r2SCAN meta-GGA predicts that Sr5Bi2O2 (strontium bismuth oxide) [P4/mmm] has a theoretical band gap of 0.98 eV.
DFT-LDA gives the Mg-Sc-Zn compound MgSc2Zn [P4mm] a theoretical band gap of 0.00 eV.
HSE06 hybrid DFT gives a (100) film of NiS2 (about 9 Å thick, with Se for the outermost S) a theoretical band gap of 0.00 eV.
SCAN predicts that MgB4 (magnesium boride) [Pnma] has a theoretical band gap of 0.44 eV.
DFT (PBEsol) gives the (100) surface of As2SeSiY4 [I-4m2] (5.7 Å thick film) a theoretical band gap of 0.00 eV.
r2SCAN meta-GGA gives the (10-10) surface of Y-Rh-Ga-Al compound YRh4Ga2Al [R-3m] (3.7 Å thick film) a theoretical band gap of 0.00 eV.
HSE06 hybrid DFT predicts that Cd3S2Se3Zn2 [Cm] has a theoretical band gap of 1.81 eV.
HSE06 hybrid DFT predicts that a (110) film of YAlSi (yttrium aluminum silicide) (~7 Å thick, indexed on the ordered crystal's axes) has a theoretical band gap of 0.00 eV.
r2SCAN meta-GGA gives BiLa4Sb2Te [P-1] a theoretical band gap of 0.00 eV.
HSE06 hybrid DFT predicts that the (11-20) surface of BaLaAu2Sn2 [P-3m1] (7.2 Å film) has a theoretical band gap of 0.00 eV.
M11 gives TaNbSnO6 [Cm] a theoretical band gap of 8.60 eV.
HSE06 hybrid DFT gives the (100) surface of Nb2Te3 (niobium telluride) [C2/m] (18.6 Å thick film) a theoretical band gap of 0.00 eV.
HSEsol+SOC gives the (100) surface of AgVF6 (silver vanadium fluoride) [C2/m] (7.8 Å thick film) a theoretical band gap of 2.27 eV.
sX-LDA gives the (11-20) surface of CsSrBr3 (cesium strontium bromide) [R-3] (8.1 Å thick film) a theoretical band gap of 4.89 eV.
Measurements on bulk Pb0.8Sn0.2S (alloy, Pnma) find a band gap of 1.22 eV (295 K, diffuse reflectance). HISS gives the (110) surface of Pb4SnS5 (lead tin sulfide) [I4/m] (6.6 Å thick film) a theoretical band gap of 1.62 eV.
DFT-LDA predicts that B2CS [I-42d] has a theoretical band gap of 1.20 eV.
DFT (PBEsol) predicts that the Ba-Sr-Ag-Sn compound BaSrAg2Sn12 [I4/mmm] has a theoretical band gap of 0.00 eV.
r2SCAN meta-GGA gives AsCsF4 [C2] a theoretical band gap of 5.22 eV.
HSEsol predicts that the (110) surface of Ca3PbH2 (calcium lead hydride) [Cmcm] (13.9 Å thick film) has a theoretical band gap of 0.34 eV.
HSE06 hybrid DFT gives Ti4WGe3 [I4/mcm] a theoretical band gap of 0.00 eV.
Measurements on CrSe2 (1H (trigonal prismatic) monolayer, P63/mmc) find a band gap of 0.75 eV (monolayer, film, nanostructure, scanning tunneling spectroscopy). HSE06 hybrid DFT predicts that 1T-CrSe2 has a theoretical band gap of 0.00 eV.
When HfS2 (C6) is measured, the band gap is 1.96 eV (indirect). SG4 predicts that HfS2 (hafnium sulfide) [Fd-3m] has a theoretical band gap of 0.42 eV.
HSE06 hybrid DFT gives the (101) surface of Cr-Rh-Zn compound Cr2Rh3Zn [P4/mmm] (5.7 Å thick film) a theoretical band gap of 0.00 eV.
In experiments on KLaS2 (R-3m), the band gap is 3.82 eV (doped, band edge in photoluminescence excitation). DFT (PBEsol) predicts that the (11-20) surface of KLaS2 (potassium lanthanum sulfide) [R-3m] (12.7 Å thick film) has a theoretical band gap of 2.32 eV.
WC predicts that the (11-20) surface of KMnVF6 (potassium manganese vanadium fluoride) [P312] (5.5 Å thick film) has a theoretical band gap of 0.93 eV.
HSE06 hybrid DFT predicts that the (11-20) surface of CoCu3 [P-6m2] (6.2 Å film) has a theoretical band gap of 0.00 eV.
In experiments on Cu2S3Si (phase not stated), the band gap is 2.56 eV. HSE06 hybrid DFT gives Cu2S3Si [Cmc2_1] a theoretical band gap of 2.53 eV.
HSE06 hybrid DFT gives the (10-11) surface of PbMn2Cl6 (lead manganese chloride) [P-31m] (12.4 Å thick film) a theoretical band gap of 4.10 eV.
HSE06 hybrid DFT gives the (100) surface of Ge3Ni2O8 [C2/m] (9.4 Å thick film) a theoretical band gap of 4.11 eV.
HSE06 hybrid DFT predicts that Ta2TiO6 [Cm] has a theoretical band gap of 0.91 eV.
HISS predicts that the (010) surface of SrI2 (strontium iodide) [Pbca] (15.2 Å thick film) has a theoretical band gap of 4.97 eV.
HSEsol predicts that the (010) surface of BeCd2SeTe2 [Imm2] (4.3 Å thick film) has a theoretical band gap of 2.41 eV.